First-principles data

Within LDA, SrAgAs (P63/mmc) (-1.2% uniaxial strain along [1-100]) is found to have a cell volume per atom of 23 A^3/atom. Experiment gives unstrained SrAgAs (P63/mmc) a volume of 24.55 Å³/atom (diffraction).
Within PET-OMAD-S+D3(BJ) (machine-learned potential), antimony sulfide bromide (Pnma) (+1.5% biaxial strain in the (001) plane) is found to have a cell volume per atom of 24 A^3/atom. In experiments on unstrained SbSBr (Pnma), the volume is 26.01 Å³/atom (diffraction).
Within MACE-MPA-0 (machine-learned potential), AuCuSn2 (P-6m2) is found to have a cell volume per atom of 22 A^3/atom.
antifluorite dirubidium selenide (at 1 GPa) was studied in r2SCAN, where its cell volume per atom equals 41 A^3/atom. As measured, Rb2Se (Fm-3m) at ambient pressure has a volume of 42.97 Å³/atom (diffraction).
B1 vanadium(IV) carbide (-1% biaxial strain in the (001) plane) was studied in r2SCAN, where its cell volume per atom equals 9 A^3/atom. Measurements on unstrained VC (Fm-3m) find a volume of 9.14 Å³/atom (diffraction).
Within GFN1-xTB (tight binding), boron monoarsenide (P6$_{3}$/mmc) (-0.5% biaxial strain in the (0001) plane) is found to have a cell volume per atom of 17 A^3/atom. Experimentally, unstrained BAs (F-43m) has a volume of 13.63 Å³/atom (diffraction).
Within vdW-DF-C09, HfV3N4 (Cmmm) is found to have a cell volume per atom of 9 A^3/atom.
PbCaTa$_{2}$O$_{6}$ (P4/mmm) (at 8 GPa) was studied in SevenNet-0 (machine-learned potential), where its cell volume per atom equals 13 A^3/atom.
51R-carborundum (R3m) (+1.5% biaxial strain in the (0001) plane) was studied in PBE, where its cell volume per atom equals 11 A^3/atom. In the lab, unstrained SiC (51-layer polytype, R3m) shows a volume of 10.34 Å³/atom (diffraction).
Sn2TiS3Se3 (P3m1) was studied in LDA, where its cell volume per atom equals 22 A^3/atom.
Within PBE, Co$_{3}$Ni$_{2}$Si$_{10}$ (I4/mmm) is found to have a cell volume per atom of 13 A^3/atom.
Ag$_{2}$Sn$_{3}$ (P$\bar{3}$m1) was studied in PBE, where its cell volume per atom equals 25 A^3/atom.
2H-WSe2 (P63/mmc) was studied in rev-vdW-DF2, where its cell volume per atom equals 21 A^3/atom. In the lab, WSe2 (P63/mmc) shows a volume of 20.15 Å³/atom (diffraction).
Within vdW-DF, In$_{3}$Ga$_{3}$N$_{4}$Sb$_{2}$ (Cm) is found to have a cell volume per atom of 20 A^3/atom.
Within PBE, Cd$_{3}$B$_{2}$Sn$_{3}$C$_{2}$ (P$\bar{6}$m2) (-0.8% biaxial strain in the (0001) plane) is found to have a cell volume per atom of 18 A^3/atom.
Within PBEsol, Na$_{5}$Cl$_{4}$Br (R$\bar{3}$m) is found to have a cell volume per atom of 23 A^3/atom.
CsCl-type SbIn was studied in MACE-MPA-0 (machine-learned potential), where its cell volume per atom equals 27 A^3/atom. In the lab, SbIn (F-43m) shows a volume of 33.98 Å³/atom (diffraction).
Sr$_{3}$VMnO$_{8}$ (R3m) (+3% biaxial strain in the (0001) plane) was studied in PBEsol, where its cell volume per atom equals 14 A^3/atom.
Within SevenNet-l3i5 (machine-learned potential), Al$_{3}$PAs$_{2}$ (Imm2) is found to have a cell volume per atom of 22 A^3/atom.
NbNi (R-3m) was studied in PBEsol, where its cell volume per atom equals 14 A^3/atom.
wurtzite aluminium nitride was studied in optB88-vdW, where its cell volume per atom equals 11 A^3/atom. Experiment gives it a volume of 10.43 Å³/atom (diffraction).
Within PET-MAD-S 1.6+D3(BJ) (machine-learned potential), InAlSb2 (F-43m) is found to have a cell volume per atom of 32 A^3/atom.
Ga4TeSeS2 (Fmm2) was studied in MACE-MPA-0 (machine-learned potential), where its cell volume per atom equals 25 A^3/atom.
Within PBEsol, LiZn2O3 (C2/c) (-0.8% uniaxial strain along [010]) is found to have a cell volume per atom of 9 A^3/atom.